At the TPSSh level, Li₄HF₃ (space group Pm3̄m) (+1.5% axial strain in the [111] direction) shows a theoretical band gap of 8.3 eV.

At the WC level, Cd₂HgZnS₄ (space group Cm) (remark: doubtful: it includes the strain energy of another functional's geometry) shows a formation energy of -0.6 eV per atom.

According to DFT (LDA), CaAuGe₂ (space group Cmcm) has a density of states within about 0.2 eV of the Fermi level of 0.291 states/eV per atom.

At the MN15-L level, CrPt₂In (space group P4/mmm) (-2.4% biaxial strain parallel to (001)) shows a net magnetic moment of 0.0 μB per atom.

At the PBEsol+DMFT level, MoMnIrGe (space group F4̄3m) (-2% axial strain in the [001] direction) shows a largest lasting moment of a d shell in the paramagnet of 2.728 μB and a largest instantaneous moment of a d shell of 3.055 μB.

At the DFT (PBEsol) level, CoFe (space group P3̄m1) shows a transverse speed of sound in a polycrystal of 3.554 km/s and an elastic Debye temperature of 531.7 K.

According to DFT (PBEsol), hexagonal La2O3 (space group P-3m1) has a volume of 16 Å³ per atom. Measurements on La2O3 (Ia-3) find a volume of 18.62 Å³/atom (diffraction).

According to hybrid DFT (HSE06), orthorhombic-I ZrO2 (space group Pbca) has a theoretical band gap of 5.4 eV. In experiments on ZrO2 (phase not stated), the band gap is 5.8 eV (gate oxide).

According to DFT (LDA), NpSn3 (space group Pm-3m) (+4.5% biaxial strain in the (001) plane) has a density of states within about 0.4 eV of the Fermi level of 1.775 states/eV per atom, a largest spin moment on one atom of 3.676 μB, an energy relative to the unstrained cell of 30.33 meV/atom and a mean in-plane stress, positive in tension of 4.116 GPa. Measurements on unstrained NpSn3 (AuCu3 type, Pm-3m) find an ordered moment of 0.29 μB (for Np, from Mössbauer effect, not neutrons).

At the PBEsol0 level, La₂ScInO₆ (space group C2/m) shows a theoretical band gap of 6.4 eV.

According to DFT (PBEsol), Fe₁₄CoCd (space group Cmmm) has a volume of 11 Å³ per atom.

According to MACE-MPA-0 (machine-learned potential), Rb₂LiCrH₆ (space group P3̄m1) has a volume of 15 Å³ per atom.

According to SevenNet-l3i5 (machine-learned potential), UNi₂In (space group Fm3̄m) (+3.6% biaxial (001) strain at constant perpendicular cell length) has an energy relative to the unstrained cell of 34.52 meV/atom and a mean in-plane stress, positive in tension of 8.297 GPa.

At the r2SCAN+rVV10 level, Sn₂PtSe₆ (space group C2/m) shows a volume of 25 Å³ per atom.

At the PET-OMAD-S (machine-learned potential) level, Mo2In2C (space group P63/mmc) shows a volume of 16 Å³ per atom.

According to DFT (r2SCAN), Mg₂PbZnS₄ (space group Pm) has an onset of strong absorption (10 per μm) of 2.700 eV, a reflectance at 589 nm of 20.93 %, a refractive index at 589 nm of 2.687, an extinction coefficient at 589 nm of 0.000, a refractive index at 193 nm of 2.103 and an extinction coefficient at 193 nm of 1.546.